{"compound": "PdSn4", "space_group": "Ccce", "system": "-0.75% biaxial strain in the (100) plane", "measured": "unstrained PdSn4 (Ccce): volume = 23.55 Å³/atom (diffraction)", "method": "PBE", "volume [Å³/atom]": 24.7}